First-principles data

zinc blende Si₀.₅Ge₀.₅ (biaxially strained by -1.6% in the (110) plane) was studied in GGA-PBEsol, where its E_strained − E_unstrained equals 6.622 meV/atom and its mean biaxial stress (tension positive) equals -3.097 GPa.

Within MACE-MPA-0 (machine-learned potential), zinc blende boron phosphide [F4̄3m] is found to have an isotropic shear modulus μ (Hill approximation) of 94.78 GPa, a Hill-averaged Young's modulus of 234.7 GPa, an elastic tensor component C11 of 213.5 GPa, an elastic tensor component C12 of 117.4 GPa, an elastic tensor component C44 of 149.1 GPa and an isotropic Poisson ratio (VRH) of 0.238. Measurements on it find a shear modulus of 136 GPa, a Young's modulus of 324 GPa, a C11 of 315 GPa (zincblende), a C12 of 100 GPa (zincblende, 298 K, Brillouin scattering), a C44 of 160 GPa (zincblende, 298 K, Brillouin scattering) and a Poisson's ratio of 0.15 (polycrystal, derived from nanoindentation modulus and X-ray bulk modulus).

Co₂Al₁₃Cd [Amm2] (biaxially strained by +1% in the (001) plane) was studied in rSCAN, where its D(E) averaged from about 0.4 eV below to about 0.4 eV above EF equals 0.415 states/eV per atom.

CeMg [Pm3̄m] (+2.4% [001] uniaxial strain) was studied in PW91, where its average volume per atom equals 27.9 Å^3/atom. When unstrained CeMg (Pm-3m) is measured, the volume is 29.61 Å³/atom (diffraction).